Computed values

DFT (PBE) predicts that LiBa(BF4)F2 (P21) has a mean atomic volume of 13.6 Å3/atom.
HSEsol gives NaLiTl2Te4 (I-42m) a mean atomic volume of 31.1 Å3/atom.
DFT (r2SCAN) gives L21 GaHfNi₂ a mean atomic volume of 13.7 Å3/atom. Experimentally, it has a volume of 13.81 Å³/atom (diffraction).
r²SCAN+rVV10 gives monoclinic AuAgBr₃Cl (C2) a mean atomic volume of 26.7 Å3/atom.